First-principles data

monoclinic Cu2CdGeSeS3 [Cm, #8], H interstitial | r2SCAN, against HSE06's band edges | donor ionisation energy (EC − ED): 0.34 eV | depth ΔE of the deepest defect level from the closer of Ec and Ev: 0.34 eV | acceptor energy level EA measured from the top of the valence band: 1.07 eV | formation energy of H_i⁺ at the VBM: 0.89 eV
monoclinic magnesium orthovanadate [C2/m, #12] | DFT-r2SCAN | calculated bandgap energy: 3.7 eV; vs measured: Mg3V2O8 (Cmce): optical gap = 3.85 eV (fundamental absorption boundary, optical absorption)
triclinic NiHf15O32 [P1, #1], (1 -3 1) slab, without spin polarization | DFT-r2SCAN (remark: may be polar) | surface energy per unit area: 1.5 J m⁻²
BaTi4O6 [P4/mmm] | r2SCAN+U | bulk modulus K: 175 GPa
rhombohedral ZnAlSbTe [R3m, #160] | G0W0 with spin-orbit coupling | calculated bandgap energy: 2.1 eV
rhombohedral SbSiTe3 [R-3, #148] | QSGW | smallest direct gap from quasiparticle self-consistent GW: 0.84 eV; vs measured: band gap = 0.6 eV (powder, optical absorption edge)
SrY2O4 [Pnma] | DFT-HSE06 | V/N: 15 Å^3/atom; vs measured: volume = 14.58 Å³/atom (diffraction)
monoclinic Ba3Si2As4 [C2/c, #15], (0 0 1) slab | band alignment in G0W0 (on r2SCAN's bands) | E_vac − E_VBM (G0W0, lowest-energy surface): 4.56 eV | E_vac − E_CBM (G0W0, most stable face): 2.99 eV